* Ga4AsSb3 (Pmm2, no. 25): r²SCAN50 mean atomic volume 26.4 Å³ per atom
* CsLaS2O8 (P-3m1, no. 164): WC calculated electronic band gap 4.93 eV
* Ge2Pb7C (R3m): PBEsol formation energy from the elements 0.66 eV/atom
* TiNbAu (P4/nmm, no. 129): PBEsol elastic constant C33 248.3 GPa, elastic constant C44 53.96 GPa, orientationally averaged unscreened plasma frequency 4.771 eV, ab-plane unscreened plasma frequency 5.205 eV, ωp ∥ c 3.755 eV, product of resistivity and electron mean free path, averaged over directions 9.039 10⁻¹⁶ Ω m²
* Nb2WMoC4 (Cm): PBEsol electrical resistivity at 300 K 40.2 μΩ-cm
* PdTe (R-3m, no. 166): rVV10 frequency of the lowest Γ-point optical mode (negative values denote imaginary frequencies) 75.25 1/cm
* Ba2HFCl2 (P-4m2, no. 115): PET-MAD-S 1.6+D3(BJ) (machine-learned potential) Hill-averaged shear modulus GH 19.53 GPa, polycrystalline Young's modulus (Hill) 50.68 GPa, elastic constant C11 76.62 GPa, elastic constant C12 18.85 GPa, elastic constant C13 33.44 GPa, elastic constant C33 52.11 GPa
* Zr6PtIn (Pm-3, no. 200): PET-MAD-S 1.6 (machine-learned potential) formation energy from the elements -0.40 eV/atom
* LiNaSO4 (I-4, no. 82): PBEsol+D3 Hill-averaged shear modulus GH 9.48 GPa, polycrystalline Young's modulus (Hill) 26.32 GPa, elastic constant C11 58.20 GPa, elastic constant C12 31.12 GPa, elastic constant C13 34.01 GPa
* PbCdSn2Se4 (P2/m, no. 10): LDA frequency of the lowest Γ-point optical mode (negative values denote imaginary frequencies) 38.67 1/cm
* Hf3TiP4 (P3m1, no. 156), P = 7.5 GPa: r²SCAN+SOC calculated electronic band gap 0.00 eV
* Rh2PdAl (I4/mmm, no. 139): LDA mean atomic volume 13.5 Å³ per atom
* Zn5SSe4 (R3m, no. 160), ε_biax = +2.4% in the (11-20) plane, all other strains zero: HSE06 calculated smallest direct gap 2.239 eV [experimental value: ZnS0.2Se0.8 (P63mc): band gap = 2.84 eV (nanostructure, UV-vis absorption edge)]
* W5Ru3 (P-4m2): PBEsol elastic constant C44 89.92 GPa, Poisson's ratio (Voigt–Reuss–Hill average) 0.334, polycrystalline longitudinal elastic wave velocity vl 5.359 km s⁻¹, transverse elastic wave velocity in the polycrystal 2.676 km s⁻¹, Debye temperature from elastic constants 362.6 K
* VIrGe (F-43m, no. 216): PET-OMAD-S (machine-learned potential) bulk modulus B0 189 GPa
* HfPtSi (P-62m): MACE-MPA-0 (machine-learned potential) (remark: without LO-TO splitting) highest Γ-point phonon frequency 372 1/cm
* NbPt (Amm2, no. 38): r²SCAN frequency of the lowest Γ-point optical mode (negative values denote imaginary frequencies) 76.76 1/cm
* BaAg2SiTe3Se (Cm, no. 8): r²SCAN mean atomic volume 30.9 Å³ per atom
* Mn2IrIn (F-43m, no. 216): PBEsol (remark: not the ground state) net magnetic moment μ 1.83 Bohr magnetons per atom
* SrMgAl (P4/nmm, no. 129): PBEsol bulk modulus B0 33 GPa
* BaTiTa2O8 (C2/m, no. 12): r²SCAN formation energy from the elements -3.13 eV/atom
* Rb2PdHg2Cl8 (C2/m, no. 12), +2.25% shear deformation between [010] and [001]: PBEsol (remark: without LO-TO splitting) highest Γ-point phonon frequency 339 1/cm
* Ga2SeTe2 (Imm2, no. 44): PBEsol frequency of the lowest Γ-point optical mode (negative values denote imaginary frequencies) 45.01 1/cm
* CrTaAs2 (P-3m1, no. 164): SevenNet-0 (machine-learned potential) (remark: doubtful: it relaxed to a cell whose proportions differ from the given one's by over 8%) elastic constant C44 96.80 GPa, highest Γ-point phonon frequency of the simulation cell 233.1 1/cm, Poisson's ratio (Voigt–Reuss–Hill average) 0.342, polycrystalline longitudinal elastic wave velocity vl 3.998 km s⁻¹, transverse elastic wave velocity in the polycrystal 1.958 km s⁻¹, Debye temperature from elastic constants 253.6 K
* Ba3As2 (P-3m1): AFQMC cohesive energy per atom 3.501 eV/atom
* Mg2Se3O (P21), on the lattice of Mg2S3O: HSE06 calculated smallest direct gap 2.063 eV
* geversite (PtSb2), -2.25% (001) biaxial strain: PBEsol (remark: without LO-TO splitting) highest Γ-point phonon frequency 207 1/cm [experimental value: unstrained PtSb2 (Pa-3): highest zone-centre phonon = 202 cm⁻¹ (single crystal, 295 K, far-infrared reflectivity)]
* Te (Fmmm): vdW-DF mean atomic volume 35.7 Å³ per atom [experimental value: Te (P3121): volume = 34.00 Å³/atom (diffraction)]
* MgZrCuZn (F-43m, no. 216): PBEsol bulk modulus B0 102 GPa
* Y6CrIn2N3 (C2/m, no. 12): PBEsol+SOC DOS within ~0.4 eV of EF 0.613 states/eV per atom, maximum site-projected spin moment 3.773 μB, magnitude of the largest atomic orbital magnetic moment 0.021 μB
* SiN2 (Pa-3): LDA low-frequency dielectric constant 10.8
* Ta3NiPt (Fmm2, no. 42): optB86b-vdW DOS within ~0.4 eV of EF 0.784 states/eV per atom